crystal; space group; case; theory; remark; top optical phonon [cm-1]; measured
alpha-O5V2; -; +4.5% [010] uniaxial strain, lateral dimensions fixed; r2SCAN; without LO-TO splitting; 1042; unstrained O5V2 (layered O5V2 (PDF 41-1426), Pmmn): highest zone-centre phonon 996 cm⁻¹ (powder, operando Raman spectroscopy)
Rh3Ta4; P6/mmm; -; PBEsol; without LO-TO splitting; 318; -
Cd3Se2Te3Zn2; R3m; -; PBEsol; without LO-TO splitting; 197; -
AgF6Te; Fm-3m; -; HSE06; without LO-TO splitting; 494; -
AsPPdRb2; P21/m; +2.4% (001) biaxial strain, out-of-plane dimension fixed; PBEsol; without LO-TO splitting; 397; -
Al4NP3; Amm2; -; GFN1-xTB (tight binding); without LO-TO splitting; 435; -
As2GeMg; Pna21; -; r2SCAN; without LO-TO splitting; 296; -
D022 NbPd3; I4/mmm; -; PET-OMat-S (machine-learned potential); without LO-TO splitting; 196; -